{"formula": "Ru4Os5Ga3Al3Si9", "sg": "P-1", "xc": "GGA-PBEsol", "bulk modulus [GPa]": 209}
{"formula": "Au2AgPd(221)", "sg": "#123", "xc": "r2SCAN meta-GGA", "work function [eV]": 4.9}
{"formula": "CaDyTiNbO4N2", "sg": "Pc", "xc": "r2SCAN meta-GGA", "volume [Å³ per atom]": 12}
{"formula": "BAsO3", "sg": "#19", "xc": "HSE06 hybrid DFT", "computed least direct gap [eV]": 6.36}
{"formula": "In2HgO4", "sg": "#227", "xc": "HSE06 hybrid DFT", "computed least direct gap [eV]": 1.73}
{"formula": "ThLi2As2", "sg": "#164", "xc": "r2SCAN meta-GGA", "net magnetic moment [μB per atom]": 0.0}
{"formula": "Ta6Al2O11(0001)", "sg": "#164", "xc": "r2SCAN meta-GGA", "surface energy [J/m²]": 1.3}
{"formula": "Nb2VO4", "sg": "Cm", "xc": "r2SCAN+U", "shear modulus [GPa]": 118, "Young's modulus [GPa]": 288}
{"formula": "KLiCdTe2", "sg": "Pnma", "case": "temperature: 300, mass of: Li, mass: 63.5", "xc": "Boltzmann equation in PET-MAD, on a structure that the potential relaxed and DFT didn't, with Li's mass set to 63.5", "mean lattice thermal conductivity at 300 K by the Boltzmann equation in a learned potential, with one element's mass changed [W/(m K)]": 0.51, "lattice thermal conductivity in its best direction at 300 K by the Boltzmann equation in a learned potential, with one element's mass changed [W/(m K)]": 0.67, "lattice thermal conductivity in its worst direction at 300 K by the Boltzmann equation in a learned potential, with one element's mass changed [W/(m K)]": 0.39, "ratio of the best direction's lattice thermal conductivity to the worst's at 300 K by the Boltzmann equation in a learned potential, with one element's mass changed": 1.71, "mean lattice thermal conductivity with one isotope of each element at 300 K by the Boltzmann equation in a learned potential, with one element's mass changed [W/(m K)]": 0.51, "mean width of the phonons, as a share of their frequency, at 300 K by the Boltzmann equation in a learned potential, with one element's mass changed [%]": 5.36}
{"formula": "Fe3InO6", "sg": "Ia-3", "xc": "r2SCAN+U", "computed band gap [eV]": 2.3}
{"formula": "Y3P2Te", "sg": "#164", "case": "spin-orbit: if heavy", "xc": "Ziman's formula (on r2SCAN's electron-phonon coupling, with PBEsol's spin-orbit correction)", "rise of the phonon-limited resistivity with temperature at 300 K in r2SCAN, with any correction for spin-orbit coupling [% per K]": 0.377}
{"formula": "LiK2Si4As5Te2", "sg": "#36", "xc": "r2SCAN meta-GGA", "volume [Å³ per atom]": 27}
{"formula": "GaAl3N4", "sg": "Pm", "xc": "r2SCAN meta-GGA", "volume [Å³ per atom]": 11}
{"formula": "Al2SiO5", "sg": "#141", "xc": "HSE06 hybrid DFT", "computed band gap [eV]": 7.5, "measured": "Al2SiO5 (Pnma): band gap = 9.1 eV (single crystal, XPS valence edge plus core-level electron energy loss onset)"}
{"formula": "CrF2", "sg": "#60", "xc": "HSE06 hybrid DFT", "free path beyond which half of the heat is carried at 300 K by the Boltzmann equation in HSE06 [nm]": 7.1, "share of the heat-carrying phonons' scattering that is by four-phonon collisions at 300 K by the Boltzmann equation in HSE06 [%]": 18.5}
{"formula": "KCsI2", "sg": "#123", "xc": "r2SCAN+rVV10", "density [g/cm³]": 3.48, "energy above competing phases [meV/atom]": 55, "cohesive energy [eV/atom]": 2.84}